DFT results

Crystal & Symmetry & Case & Method & Remark & Result & measured \\
\hline
Co4Fe5Ni & Cmmm, no. 65 & +0.8% biaxial strain in the (001) plane & DFT-PBEsol & - & atomic volume 11.0 Å^3/atom & - \\
S7Sn3TeTi & R3m, no. 160 & +1.5% biaxial strain in the (0001) plane & DFT-PBE & - & atomic volume 25.4 Å^3/atom & - \\
NSTa2 & Amm2, no. 38 & +2.4% uniaxial strain along [010] & DFT-PBEsol & - & maximum distance from N to its first-shell neighbors 2.291 Å; average lateral strain -0.610 % & - \\
S5TaV & Pm, no. 6 & at 10 GPa & DFT-PBEsol & - & density of states within about 0.2 eV of the Fermi energy 0.529 states/eV per atom & - \\
AlCsF4 & I-4m2, no. 119 & - & SevenNet-l3i5 (machine-learned potential) & - & elastic modulus C44 1.70 GPa; Hill-averaged Poisson ratio 0.391; polycrystalline longitudinal elastic wave velocity v_l 2.359 km/s; aggregate shear-wave velocity V_S 1.000 km/s; Debye temperature from elastic constants 122.2 K & - \\
2H-GeSi & - & +2.4% uniaxial strain along [11-20], other dimensions held & Tersoff (force field) & without LO-TO splitting & ω_max(Γ) 437 cm-1 & Si0.5Ge0.5 (diamond-type random alloy, Fd-3m): highest zone-centre phonon = 490 cm⁻¹ (film, 300 K, Raman scattering) \\
PdNi2GeSi2 & P4mm & at 4 GPa & r²SCAN+SOC & - & density of states within about 0.4 eV of the Fermi energy 0.269 states/eV per atom & - \\
cubic BaF2 & - & -2% biaxial strain in the (110) plane & HSE06@PBE & - & computed band gap E_g 8.70 eV & unstrained BaF2 (Fm-3m): band gap = 10.6 eV (probably a direct gap, at 298 K, by two-photon absorption) \\
MoSe2Te2W & P-6m2, no. 187 & +1% biaxial strain in the (0001) plane, other dimensions held & PBE+D3(BJ) & - & energy difference ΔE with respect to the unstrained lattice 2.509 meV per atom; avg. in-plane stress (+ = tension) 1.900 GPa & - \\
C2TaTi & Pmmn, no. 59 & +1.6% uniaxial strain along [100] & DFT-PBEsol & without LO-TO splitting & ω_max(Γ) 662 cm-1 & - \\
zincblende HgSe & - & +1.5% biaxial strain in the (001) plane & DFT-PBEsol & - & ρ_calc 7.998 g cm⁻³; average nearest-neighbor distance ⟨d_NN⟩ 2.662 Å; shortest Hg–X distance (X in the first shell) 2.662 Å; maximum distance from Hg to its first-shell neighbors 2.662 Å; strain component in the direction normal to (001) -2.326 % & unstrained HgSe (zincblende, F-43m): density = 8.24 g/cm³ (calculated from unit cell) \\
MoN2Ti & P-3m1, no. 164 & on the lattice of HfMoN2 & DFT-PBEsol & - & average nearest-neighbor distance ⟨d_NN⟩ 2.209 Å; mean distance d_avg of the 6 nearest atoms from the Ti site 2.199 Å & - \\
Hf4Se5Te3 & Cm, no. 8 & Cm order with 54% unlike pairs & RPBE & - & density of states within about 0.4 eV of the Fermi energy 0.179 states/eV per atom & - \\
Ge2Ir3La & P6/mmm, no. 191 & - & PET-MAD-S 1.6 (machine-learned potential) & - & lowest Γ-point phonon frequency excluding acoustic modes (imaginary reported as negative) 45.67 cm-1 & - \\
MgCdZn2O4 & Cm & - & DFT-PBE & - & E_f -1.61 eV/atom & - \\
rutile (O2Ti) & - & +1.5% biaxial strain in the (001) plane & PET-MAD-S 1.6 (machine-learned potential) & - & energy difference ΔE with respect to the unstrained lattice 4.993 meV per atom; avg. in-plane stress (+ = tension) 4.987 GPa & - \\
KFeZr2O6 & P4/mmm & - & CHGNet 0.3.0 (machine-learned potential) & - & lowest Γ-point phonon frequency excluding acoustic modes (imaginary reported as negative) -388.7 cm-1 & - \\
Sn2SbIn & Fm-3m & - & PET-OMAD-S (machine-learned potential) & without LO-TO splitting & ω_max(Γ) 90 cm-1 & - \\
Pb2SeTe & P-4m2, no. 115 & - & DFT-PBE & - & ρ_calc 5.738 g cm⁻³; average nearest-neighbor distance ⟨d_NN⟩ 3.037 Å; cell length a 5.033 Å; c-axis lattice parameter 7.093 Å; mean distance d_avg of the 4 nearest atoms from the Pb site 3.081 Å & - \\
Al3As2P & P3m1, no. 156 & - & PET-OMAD-S (machine-learned potential) & - & bulk modulus K 72 GPa & - \\
WS2 & - & sheet & DFT-PBEsol & without LO-TO splitting & ω_max(Γ) 438 cm-1 & - \\
GeN8Si2SnZn4 & P1, no. 1 & -1% biaxial strain in the (001) plane & PET-OMat-S (machine-learned potential) & - & atomic volume 11.5 Å^3/atom & - \\
EuNi3In6 & Pmmn & - & PBE+U & - & magnetization M 0.71 μ_B/atom & - \\
Si6TaTiV & P2, no. 3 & - & DFT (LDA) & - & density of states within about 0.2 eV of the Fermi energy 0.300 states/eV per atom & - \\